{"compound": "NaBiTi2O6", "space_group": "I-42m", "method": "DFT-r2SCAN", "remark": "doubtful", "mean electron mass [electron masses]": 0.96}
{"compound": "CsGeI3", "space_group": "R3m", "method": "DFT-PBEsol", "volume [Å³ per atom]": 39.9, "measured": "volume 42.79 Å³/atom (293 K, diffraction)"}
{"compound": "GaSc2BN4", "space_group": "Pm", "method": "DFT-r2SCAN", "mean electron mass [electron masses]": 0.83}
{"compound": "InGaAl4N6", "space_group": "P3m1", "system": "ε_biax = -0.75% in the (0001) plane", "method": "DFT-PBE", "hole mass (harmonic mean over directions) [m_e]": 0.762}
{"compound": "AlN", "space_group": "Fm-3m", "method": "DFT-PBE", "calculated smallest direct gap [eV]": 5.310, "measured": "AlN (F-43m): smallest direct gap 5.93 eV (film, spectroscopic ellipsometry)"}
{"compound": "rock-salt AgBr", "space_group": "Fm-3m", "system": "ε_biax = +1% in the (111) plane", "method": "PET-MAD-S 1.6+D3(BJ) (machine-learned potential)", "energy relative to the unstrained cell [meV/atom]": 0.445, "mean in-plane stress, positive in tension [GPa]": 0.247}
{"compound": "Ta2VC3", "space_group": "Immm", "system": "ε_biax = +0.75% in the (100) plane", "method": "DFT (LDA)", "lattice constant a [Å]": 3.044, "lattice constant b [Å]": 4.364, "lattice constant c [Å]": 9.218, "density [g/cm³]": 12.17, "mean distance to the nearest neighbour [Å]": 2.142, "shortest distance from Ta to its first shell of neighbours [Å]": 2.153}
{"compound": "Ni4TiPbO8", "space_group": "F-43m", "system": "lattice fixed to that of Ni4TiGeO8", "method": "RPBE", "remark": "doubtful", "density of states within about 0.4 eV of the Fermi level [states/eV per atom]": 0.236, "spin polarisation near the Fermi level [%]": 29.44}
{"compound": "ordered W0.75Mo0.25O3", "space_group": "P4/mmm", "system": "ε_biax = -1% in the (110) plane", "method": "DFT (LDA)", "volume [Å³ per atom]": 13.4}
{"compound": "Mg2ZnO3", "space_group": "I4/mmm", "system": "-0.8% biaxial strain in the (001) plane", "method": "DFT-PBEsol", "lowest optical phonon at the zone centre (negative if imaginary) [cm⁻¹]": 162.5, "mean electronic relative permittivity": 3.823, "long-wavelength refractive index (mean over directions)": 1.955, "birefringence (extraordinary less ordinary index)": -0.018}
{"compound": "MgCdZnTe3", "space_group": "P3m1", "system": "+1% biaxial strain in the (0001) plane", "method": "DFT-r2SCAN", "volume [Å³ per atom]": 32.9}
{"compound": "ordered Ta0.5Nb0.5Ru", "space_group": "P4/mmm", "system": "ε_biax = +1.5% in the (001) plane", "method": "DFT-PBEsol", "lattice constant a [Å]": 3.076, "lattice constant c [Å]": 6.655, "density [g/cm³]": 12.55, "mean distance to the nearest neighbour [Å]": 2.706, "shortest distance from Ta to its first shell of neighbours [Å]": 2.673, "longest distance from Ta to its first shell of neighbours [Å]": 2.673}